First-principles data

compound & symmetry & case & experiment & theory & result \\
\hline
alpha-cristobalite SiO2 & - & +1.5% equibiaxial strain in (001) & unstrained SiO2 (P43212): electronic permittivity 2.211 (in the basal plane); unstrained SiO2 (low-cristobalite, P41212): refractive index 1.487 (at 589 nm, 298 K, synthetic, mean index, white light, immersion); unstrained SiO2 (α-cristobalite, P41212): size of the birefringence 0.003 (at 589 nm, approximate value) & DFT-LDA & average electronic part of the relative permittivity 2.225; long-wavelength index of refraction (isotropic average) 1.492; ne − no -0.006 \\
CuInO2 & #160 & at 1.5 gigapascals & CuInO2 (R-3m) at ambient pressure: volume 13.60 Å³/atom (diffraction) & PBE+D3 & V/N 14 Å3/atom \\
Pb2ZrSnO6 & #99 & +0.5% equibiaxial strain in (110) & - & DFT (PBEsol) & V/N 14 Å3/atom \\
trirutile NiTa2O6 & - & - & a = 4.722, c = 9.15 Å (tri-rutile, powder, diffraction) & DFT (PBEsol) & crystal density 8.556 g/cc; average nearest-neighbour interatomic distance 1.986 Å; length of lattice vector a 4.716 Å; c lattice constant 9.015 Å; mean distance d_avg of the 6 nearest atoms from the Ni site 2.045 Å \\